First-principles data

orthorhombic CsRb<sub>3</sub>Fe<sub>2</sub>O<sub>4</sub> (Amm2)
functional: r2SCAN meta-GGA
remark: without LO-TO splitting
highest-frequency Γ mode without LO–TO splitting: 765 cm⁻¹

vacancy-ordered double perovskite Cs2ZrBr6 (Fm-3m)
functional: r2SCAN meta-GGA
remark: without LO-TO splitting
highest-frequency Γ mode without LO–TO splitting: 224 cm⁻¹

Mg6Pd2Al (P-3m1)
functional: DFT (PBEsol)
remark: without LO-TO splitting
highest-frequency Γ mode without LO–TO splitting: 324 cm⁻¹

CuSnP2 (I-42d)
functional: DFT-LDA
remark: without LO-TO splitting
highest-frequency Γ mode without LO–TO splitting: 346 cm⁻¹

Pd3RuSi8 (Pm-3m)
functional: DFT (PBEsol)
remark: without LO-TO splitting
highest-frequency Γ mode without LO–TO splitting: 383 cm⁻¹

monoclinic CdN<sub>6</sub> (C2)
functional: PET-OMat-S (machine-learned potential)
remark: without LO-TO splitting
highest-frequency Γ mode without LO–TO splitting: 2244 cm⁻¹

LaAg2Ga2 (I4/mmm)
functional: PET-OMat-S (machine-learned potential)
remark: without LO-TO splitting
highest-frequency Γ mode without LO–TO splitting: 215 cm⁻¹

orthorhombic WNbC<sub>2</sub> (Pmm2), on the lattice of WMoC2
functional: r2SCAN meta-GGA
remark: without LO-TO splitting
highest-frequency Γ mode without LO–TO splitting: 696 cm⁻¹

monoclinic CoAsO<sub>4</sub> (C2/m), -2.4% biaxial strain in the (100) plane
functional: r²SCAN+D3(BJ)
remark: without LO-TO splitting
highest-frequency Γ mode without LO–TO splitting: 724 cm⁻¹

hexagonal tellurium trioxide (P6<sub>3</sub>22)
functional: DFT (PBEsol)
remark: without LO-TO splitting
highest-frequency Γ mode without LO–TO splitting: 759 cm⁻¹

Ta4Rh (I4/m)
functional: rev-vdW-DF2
remark: without LO-TO splitting
highest-frequency Γ mode without LO–TO splitting: 189 cm⁻¹

trigonal Ti<sub>2</sub>PtS<sub>4</sub>Se<sub>2</sub> (P3m1)
functional: HSE06+D3(BJ)
remark: without LO-TO splitting
highest-frequency Γ mode without LO–TO splitting: 402 cm⁻¹

tetragonal HfRh<sub>2</sub>Ni (P4/mmm)
functional: r2SCAN meta-GGA
remark: without LO-TO splitting
highest-frequency Γ mode without LO–TO splitting: 227 cm⁻¹

hexagonal barium oxide (P6<sub>3</sub>/m)
functional: DFT (PBEsol)
remark: without LO-TO splitting
highest-frequency Γ mode without LO–TO splitting: 402 cm⁻¹
experimental value: BaO (Fm-3m): highest zone-centre phonon = 146 cm⁻¹ (infrared TO mode)

rhombohedral YTiN<sub>2</sub> (R-3m), on the lattice of YHfN2
functional: PET-OMat-S (machine-learned potential)
remark: without LO-TO splitting
highest-frequency Γ mode without LO–TO splitting: 489 cm⁻¹

rhombohedral Ga<sub>3</sub>BP<sub>4</sub> (R3m), +1% uniaxial strain along [0001]
functional: DFT (PBEsol)
remark: without LO-TO splitting
highest-frequency Γ mode without LO–TO splitting: 707 cm⁻¹